With DFT-r2SCAN, we obtain for In2S3 (Imm2, no. 44) a longest distance from S to its first shell of neighbours of 2.516 Å.
Calculations on γ′-GaSe (R-3m) (-4.5% biaxial strain in the (0001) plane) with PBEsol+D3 yield a volume of 22.3 Å³/atom. When unstrained GaSe (P63/mmc) is measured, the volume is 24.24 Å³/atom (diffraction).
Calculations on CaMg2N2 (P-3m1) (-2.25% uniaxial strain along [0001]) with DFT-r2SCAN yield an energy relative to the unstrained cell of 3.753 meV/atom and a uniaxial stress, positive in tension of -3.953 GPa.
With DFT-PBEsol, we obtain for InGa2Al3P6 (P3m1) (remark: doubtful) a mean electronic relative permittivity of 9.428 and a long-wavelength refractive index (mean over directions) of 3.071.
With r2SCAN-L, we obtain for Ti2WNi (P4/mmm) a computed band gap of 0.00 eV.
With DFT-HSE06, we obtain for SrCu2 (I41/amd, no. 141) a volume of 23.1 Å³/atom.
With PET-OMat-S+D3(BJ) (machine-learned potential), we obtain for Nowotny–Juza LiZnN (remark: without LO-TO splitting) a highest zone-center phonon frequency of 484 cm-1.
With PBEsol+DMFT, we obtain for BaSr2CoSi2O8 (P-3m1, no. 164) a largest lasting moment of a d shell in the paramagnet of 2.877 μB and a largest instantaneous moment of a d shell of 2.899 μB.